1. Cd2Hg2SeTe3 (P3m1): r2SCAN average volume per atom 34.0 Å³ per atom
2. B-tantalum pentoxide: WC computed smallest direct gap 3.267 eV [expt.: Ta2O5 (Amm2): band gap 4.0 eV (powder, diffuse reflectance)]
3. La2Si2O7 (lanthanum disilicate) (C2/m): r2SCAN me* 0.67 m_0
4. Ti6PtIn (Pm-3), at 6 GPa: PBEsol near-Fermi-level density of states (DOS, window half-width ≈ 0.2 eV) 1.169 states/eV per atom